orthorhombic MnNiGe in #62 was studied in r2SCAN, where its density equals 7.83 g cm⁻³, its E$_{coh}$ equals 4.24 eV atom⁻¹ and its DOS at the Fermi level equals 0.45 per eV per atom. Within r2SCAN, In$_{2}$AlHTe$_{3}$S in #8 is found to have a formation energy from the elements of -0.46 eV atom⁻¹. LuK3Sb2 in Ibam, #72 was studied in r2SCAN, where its density equals 3.56 g cm⁻³, its energy relative to the most stable decomposition products equals -23 meV atom⁻¹ and its E$_{coh}$ equals 2.79 eV atom⁻¹. Mg$_{2}$SiS$_{4}$ in #82 was studied in r2SCAN, where its formation energy from the elements equals -1.23 eV atom⁻¹. Within r2SCAN+U, LiFeF4 in P21/c is found to have a density of 3.53 g cm⁻³ and an energy relative to the most stable decomposition products of 1 meV atom⁻¹. Within r2SCAN, AlHTe in P213 is found to have a formation energy from the elements of -0.28 eV atom⁻¹. Mn$_{2}$RuBr$_{7}$ in #12 (u: 3.8, double counting: following, kelvin: 600) was studied in PBEsol+DMFT at 600 K with U = 3.8 eV, paramagnetic, where its maximum single-axis long-lived local moment of the paramagnetic phase from DMFT equals 4.8 μ_B and its largest instantaneous local magnetic moment along one axis from DMFT equals 4.83 μ_B. Within r2SCAN+rVV10, Tl$_{2}$PtS$_{2}$ in #62 is found to have a theoretical E$_{g}$ of 0.26 eV. UNiSb2 in P4/nmm was studied in r2SCAN, where its net magnetization equals 0.00 μ_B/atom. Within PBEsol, harmonic, KIn(CN$_{2}$)$_{2}$ in #12 is found to have a minimum PBEsol ω$_{opt}$ at Γ (< 0 if imaginary) of 95 1/cm, a highest Γ-point phonon frequency without LO-TO splitting (PBEsol) of 2066 1/cm, a lowest cell-doubling zone-boundary phonon frequency from PBEsol (imaginary frequencies given as negative) of 28 1/cm, a PBEsol minimum phonon frequency ω$_{min}$ (negative if imaginary, otherwise set to 0) of 0 1/cm, a highest phonon frequency calculated with PBEsol of 2196 1/cm and an average phonon frequency (PBEsol) of 524 1/cm. Gd2NiIr3Si4 in P-4m2 was studied in r2SCAN, where its cell volume per atom equals 16.2 A^3/atom. rubidium chloride in #221 was studied in r2SCAN0, where its theoretical E$_{g}$ equals 7.54 eV. Measurements on RbCl (Fm-3m) find a band gap of 8.5 eV. double perovskite LiBa$_{2}$ReO$_{6}$ was studied in r2SCAN, where its theoretical minimum vertical gap between the valence and conduction bands equals 2.35 eV. Within r2SCAN, LiTcO(PO4) in Cmme is found to have a net magnetization of 0.00 μ_B/atom. LiLuSn in #216 was studied in r2SCAN, where its cell volume per atom equals 27.2 A^3/atom. FeGeP2 in Pna21 was studied in r2SCAN, where its net magnetization equals 0.00 μ_B/atom. distorted trirutile CrTa$_{2}$O$_{6}$ (transition: Néel) was studied in r2SCAN+U fit to orders, where its molecular-field Néel point (fit to ordered spin states) equals 36 K, its θ$_{CW}$ (fit to energies of magnetic configurations) equals 13 K, its magnon bandwidth from energy mapping equals 7 meV and its magnon speed from a fit to the energies of magnetic configurations equals 1.6 km/s. In the lab, CrTa2O6 (P21/c) shows a Curie-Weiss temperature of -30 K (from the magnetic susceptibility, on a powder). Fe4SrCsAs4 in P4/mmm, #123 was studied in r2SCAN, where its cell volume per atom equals 22.1 A^3/atom. CrVF5 in C2/c was studied in r2SCAN+U+rVV10, where its formation energy from the elements equals -2.96 eV atom⁻¹. AgFe$_{2}$OF$_{5}$ in #44 was studied in r2SCAN+U, where its cell volume per atom equals 12.9 A^3/atom. barium acetylide in #123 was studied in r2SCAN, where its cell volume per atom equals 20.2 A^3/atom. Within HSE06, LuAP in #15 is found to have a theoretical minimum vertical gap between the valence and conduction bands of 5.51 eV, a density of 6.76 g cm⁻³ and an energy relative to the most stable decomposition products of 96 meV atom⁻¹. Measurements on LuAlO3 (perovskite, Pnma) find a density of 8.3 g/cm³ (single crystal, Ce-activated). Within r2SCAN, TiFe$_{3}$Co$_{8}$Al$_{4}$ in #166 is found to have a density of 7.14 g cm⁻³, an energy relative to the most stable decomposition products of 13 meV atom⁻¹, an E$_{coh}$ of 4.86 eV atom⁻¹ and a DOS at the Fermi level of 0.25 per eV per atom. CsGaHP$_{3}$O$_{10}$ in #5 was studied in DD-r2SCANH with spin-orbit coupling, where its DD-r²SCANH E$_{g}$(min. direct) − E$_{g}$(fundamental) equals 0.07 eV. MnRhO$_{3}$ in #146 was studied in r2SCAN+U, where its largest atomic magnetic moment equals 3.84 μ_B, its saturation magnetization equals 0.89 T and its E(lowest non-FM order) − E(FM) equals 22.2 meV per magnetic atom. KPt$_{2}$In in #122 was studied in r2SCAN, where its net magnetization equals 0.00 μ_B/atom. Within r2SCAN, Sn in Pmma (no spin) is found to have a cell volume per atom of 39.2 A^3/atom. In experiments on Sn (I41/amd), the volume is 27.05 Å³/atom (diffraction). Within PBE, PaCo2Si2 in I4/mmm is found to have a formation energy from the elements of -0.76 eV atom⁻¹. Ho$_{3}$Mg$_{3}$PtIn$_{2}$ in #189 (element: H) was studied in r2SCAN, where its average binding energy E$_{b}$ of the hydrogen filling the structure equals 0.38 eV. Within r2SCAN, CaHg$_{2}$ in #227 (no spin) is found to have a formation energy from the elements of -0.36 eV atom⁻¹. In experiments on CaHg2 (phase not stated), the formation enthalpy is -169 kJ/mol (298 K, Knudsen effusion mass spectrometry). Ba2GeMoO6 in Fm-3m was studied in r2SCAN+U, where its largest atomic magnetic moment equals 1.11 μ_B, its saturation magnetization equals 0.00 T and its E(lowest non-FM order) − E(FM) equals -19 meV per magnetic atom. CaCoF$_{6}$ in #225 was studied in r2SCAN+U, where its formation energy from the elements equals -2.68 eV atom⁻¹.